DFT results

1. Ba4SiGeS4Se4 (Pm), +1.5% uniaxial strain along [010]: r2SCAN meta-GGA static dielectric constant 12
2. SrCaCl2Br2 (P-1): r2SCAN meta-GGA static dielectric constant 6
3. aluminium phosphide (P42/mnm), (100) in-plane biaxial strain of -1.5%: DFT-LDA static dielectric constant 10 [measured: unstrained AlP (F-43m): static permittivity = 9.8 (compilation)]
4. MgIn2SeS3 (P1), uniaxially strained by +3.6% along [100]: GGA-PBEsol static dielectric constant 9
5. KGaC2O6 (R-3): r2SCAN meta-GGA static dielectric constant 7
6. MgCdO2 (R3m): r2SCAN meta-GGA (remark: doubtful) static dielectric constant 8
7. Rb2InSbTe4 (P2/m), on the lattice of Rb2YSbTe4: r2SCAN meta-GGA (remark: doubtful) static dielectric constant 40
8. bismuth orthoniobate (I41/a): GGA-PBEsol static dielectric constant 39 [measured: BiNbO4 (phase not stated): static permittivity = 41.5 (ceramic, at 4.8 GHz)]